Computed values

Crystal & Symmetry & Case & measured & Functional & Remark & Result \\
\hline
Nb2MoO8 & Cmm2 & +2% biaxial strain in the (001) plane & - & MGGAC & - & m$_e$* 2.46 mₑ \\
P2Te3 & P-3m1 & on the lattice of As2Te3 & - & r²SCAN+D3(BJ) & - & incompressibility 16 GPa \\
SnSi5N8 & I-4 & - & - & LDA & - & V/N 10 Å³ per atom \\
Y2SnC & P63/mmc & -3.6% uniaxial strain along [11-20], other dimensions held & - & r2SCAN & - & near-Fermi-level density of states (DOS, window half-width ≈ 0.2 eV) 0.336 states/eV per atom; energy relative to the unstrained structure 15.66 meV per atom; uniaxial stress (tension positive) -6.307 GPa \\
trigonal Hf$_2$SSe$_3$ & P3m1, no. 156 & biaxial ε$_∥$ = -3%, (0001) plane & - & PET-OMat-S+D3(BJ) (machine-learned potential) & - & V/N 23 Å³ per atom \\
rhombohedral Ba$_4$IrO$_6$ & R$\bar{3}$c, no. 167 & - & - & HSEsol & - & calculated E$_g$ 1.1 eV \\
YOI & R-3m & - & - & r²SCAN+rVV10 & - & m$_e$* 1.24 mₑ \\
tetragonal Ti$_3$W$_2$Rh & I4/mmm, no. 139 & ordering with I4/mmm symmetry, 67% of pairs unlike & - & r2SCAN & - & near-Fermi-level density of states (DOS, window half-width ≈ 0.4 eV) 0.892 states/eV per atom; relative energy vs. P4/mmm ordering 22.42 meV per atom \\
orthorhombic ZnBe$_4$SeTe$_4$ & Imm2, no. 44 & - & - & PET-OMat-S (machine-learned potential) & - & incompressibility 56 GPa \\
In6P4AsSb & P3m1 & - & - & PET-MAD-S 1.6 (machine-learned potential) & - & lowest q = 0 optical phonon frequency ν$_{opt}$ (minus sign if imaginary) 28.11 cm^-1 \\
monoclinic Ba$_3$Pd$_2$P$_4$ & C2/m, no. 12 & - & - & HISS & - & calculated E$_g$ 0.0 eV \\
tetragonal TaFeNi$_2$ & I4/mmm, no. 139 & - & - & PET-OMat-S (machine-learned potential) & - & formation energy per atom -0.2 eV/atom \\
rhombohedral Ca$_4$N$_2$BrI & R$\bar{3}$m, no. 166 & - & - & r2SCAN & - & m$_e$* 0.57 mₑ \\
orthorhombic Pb$_2$CdSnS$_4$ & Imm2, no. 44 & - & - & PBEsol & - & near-Fermi-level density of states (DOS, window half-width ≈ 0.4 eV) 0.071 states/eV per atom; relative energy vs. P4mm ordering 5.386 meV per atom \\
B6As5Sb & Pm & -3% biaxial strain in the (100) plane, other dimensions held & - & TASK & - & harmonic mean of the directional hole effective masses 0.197 mₑ \\
tetragonal Fe$_6$SnSi & P4/mmm, no. 123 & - & - & MACE-MPA-0 (machine-learned potential) & - & second-order elastic constant C$_{44}$ 109.4 GPa; ν$_H$ 0.337; polycrystalline longitudinal sound velocity 5.789 km/s; polycrystalline transverse sound velocity 2.872 km/s; Debye temperature from elastic wave velocities 414.2 K \\
CrNi5Cu2 & I4/mmm & - & - & AM05 & - & net magnetization 0.2 Bohr magnetons per atom \\
hexagonal strontium nickelate & - & biaxial ε$_∥$ = +0.8%, (11$\bar{2}$0) plane & - & HSE06 & - & calculated minimum direct band gap 3.324 eV; harmonic mean of the directional hole effective masses 2.935 mₑ; energy relative to the unstrained structure 1.176 meV per atom; average in-plane normal stress (+ tensile, − compressive) 1.971 GPa \\
orthorhombic NbReTe$_4$ & Pmmn, no. 59 & - & - & rev-vdW-DF2 & - & formation energy per atom -0.2 eV/atom \\
IrCu2Te6 & P-31m & - & - & LDA & - & near-Fermi-level density of states (DOS, window half-width ≈ 0.2 eV) 0.608 states/eV per atom \\
monoclinic Nb$_3$VN$_5$ & Cm, no. 8 & - & - & MACE-MPA-0 (machine-learned potential) & - & V/N 11 Å³ per atom \\
tetragonal HfNb$_9$ & P4/mmm, no. 123 & - & - & MACE-MPA-0 (machine-learned potential) & without LO-TO splitting & highest phonon wavenumber at q = 0 (without LO–TO splitting) 209 cm^-1 \\
monoclinic In$_2$Sb$_2$S$_3$Te$_3$ & P2/m, no. 10 & [100]–[010] shear strain: +3.6% & - & HSE06+D3(BJ) & - & near-Fermi-level density of states (DOS, window half-width ≈ 0.2 eV) 0.167 states/eV per atom \\
orthorhombic Cu$_4$P$_2$O$_9$ & Pnma, no. 62 & - & - & r²SCAN+rVV10 & - & maximum atom-resolved spin moment 0.725 Bohr magnetons \\
triclinic Sr$_8$Sn$_3$GeP$_8$ & P1, no. 1 & - & - & PBEsol & - & m$_e$* 0.59 mₑ \\
Ti3Si4C7 & R3m & +2.4% biaxial strain in the (0001) plane & - & PBEsol & - & V/N 12 Å³ per atom \\
Ru2Ge & P-62m & - & - & SCAN+rVV10 & - & near-Fermi-level density of states (DOS, window half-width ≈ 0.2 eV) 0.691 states/eV per atom \\
delafossite LaCuO2 & R-3m & -1.6% biaxial strain in the (10-10) plane & unstrained LaCuO2 (R-3m): volume 18.10 Å³/atom (diffraction) & HSE06 & - & V/N 18 Å³ per atom \\
tetragonal MnRu$_3$Al$_2$ & P4/mmm, no. 123 & - & - & PBEsol & not the ground state & theoretical density 8.785 g/cc; mean nearest-neighbor separation 2.546 Å; length of lattice vector a 2.951 Å; c lattice constant 8.945 Å; average distance from the Ru site to its first coordination shell 2.694 Å \\
C16H8Se3 & P212121 & on the lattice of C16H8S3 & - & PBE0-1/3 & - & calculated E$_g$ 4.4 eV \\
Hf3InP & Cmcm & - & - & HSE06 & - & near-Fermi-level density of states (DOS, window half-width ≈ 0.2 eV) 0.500 states/eV per atom \\
tetragonal Ir$_2$PtPd & P4/mmm, no. 123 & same cell size and shape as Ir$_2$PtNi & - & mBEEF & - & near-Fermi-level density of states (DOS, window half-width ≈ 0.2 eV) 0.931 states/eV per atom; average band velocity magnitude at E$_F$ 4.719 10⁵ m/s \\